Crystal	Space group	Case	Theory	Remark	Calculated bandgap energy [eV]	experiment
Ru5 W3	P-6m2, #187	-	hybrid DFT (HSE06)	-	0.0	-
MgPdCuGa	F-43m	on the lattice of MgPdCuSi	HSEsol	-	0.0	-
Cl4 In1 Na1	I-4, #82	-	hybrid DFT (HSE06)	doubtful: it relaxed to a cell whose proportions differ from the given one's by over 8%	5.5	-
Ge2 Sb1 Sc1 Se5	P3m1, #156	-	rev-vdW-DF2	-	0.0	-
Ag1 Mn1 O2	C2/m, #12	(100) biaxial strain, ε = -1%	hybrid DFT (HSE06)	not the ground state	2.0	unstrained Ag1 Mn1 O2 (C2/m): band gap = 1.43 eV (powder, indirect optical transition)
In2O3	C2/m	on the lattice of Y2O3	rev-vdW-DF2	doubtful: the gap is so narrow that the bands may be crossed or inverted	0.1	In2O3 (Ia-3): optical gap = 3.75 eV (direct, undoped)
Hg1 O1 Te3 Zn3	R3m, #160	-	DFT (LDA)	-	0.0	-
Rb2CrCl4	I4/mmm	-	HISS	doubtful	2.5	-
Ge4 Ni2 Pd1	R-3m, #166	-	vdW-DF2	-	0.0	-
ordered Sc0.5Al0.5N	P4/mmm, #123	pressurized to 6 GPa	DFT (LDA)	-	0.6	-
P2 Ru3 Ti2	R3m, #160	-	hybrid DFT (HSE06)	-	1.1	-
Bi1 Ca1 Cl1 Mg1	R-3m, #166	-	DFT (LDA)	-	1.3	-
Bi1 Cs1 Na2	Pmmn, #59	uniaxial strain ε = -1.5% along [010]	HSE12s	-	0.4	-
β-As2Te3	-	uniaxial strain ε = -4.5% along [0001]	HSE06+D3(BJ)	-	0.0	unstrained As2Te3 (amorphous): optical gap = 0.83 eV (298 K, Tauc gap)
ordered BeCd0.5Zn0.5Te2	P3m1, #156	-	DD-r2SCANH+SOC	-	2.1	-
F5 Hf1 In1	Imm2, #44	-	r2SCAN+SOC	-	4.0	-